We ran r2SCAN on AlGeO3 [P-31m] and found that its ΔHf is -2.46 eV atom⁻¹.

We ran r2SCAN on the (10-11) surface of Ni3(O2)4 [R-3] and found that its ΔE_HCOO* (r2SCAN) is 0.12 eV.

We ran HSE06 on 3R-AgGaO2 and found that its HSE06 conduction-band complexity factor is 1, its HSE06 electron effective mass along the lightest direction is 0.25 m_e, its me* (HSE06, heaviest direction) is 0.48 m_e, its assured Nv*K* for electrons (HSE06) is 1, its assured conduction-band density of states effective mass at the HSE06 level is 0.38 m_e and its min[E_CB2(k) − E_CB1(k)] for k near the CBM (HSE06, up to 5 eV) is 4.55 eV.

When the (111) surface of MnNiAs [Pnma] is calculated with r2SCAN, the surface energy γ is 1.05 J m-2.

When Gd3Si2O8Br [Ima2] is calculated with HSE06, the theoretical bandgap is 5.66 eV.

When Ca5Al2Sb6 [Pbam] is calculated with r2SCAN+rVV10, the bulk modulus is 45 GPa. When it is measured, the bulk modulus is 39.4 GPa (polycrystal, 300 K, ultrasonic sound velocities).

We ran HSE06 on Sr3Ga2O6 [R3] and found that its theoretical bandgap is 4.53 eV.

We ran r2SCAN on the (10-14) surface of Y3MnCo8 [R3m] and found that its surface energy γ is 1.76 J m-2.